- wurtzite InN (P63mc): HSE03 calculated direct band gap 0.391 eV; vs observed: band gap = 0.7 eV (approximate)
- monoclinic AlO3Sc (Cm, #8), (100) plane strained biaxially by -2%: DFT (PBE) V/N 11 Å3/atom; vs observed: unstrained AlO3Sc (Pnma): volume = 9.30 Å³/atom (283 K, diffraction)
- tetragonal Cl2Mg (P4_2/mnm, #136), (001) plane strained biaxially by +1%: SCAN V/N 22 Å3/atom; vs observed: unstrained Cl2Mg (P-3m1): volume = 22.68 Å³/atom (diffraction)
- cubic C4Si3Sn (P-43m, #215), +0.5% [111] uniaxial strain: DFT (PBEsol) lattice constant a 4.529 angstrom, theoretical density 4.488 g/cc, average nearest-neighbor distance 1.939 angstrom, smallest first-neighbour distance of tin 2.105 angstrom, first-shell Sn bond distance (max.) 2.109 angstrom, ⟨ε⊥⟩ -0.066 %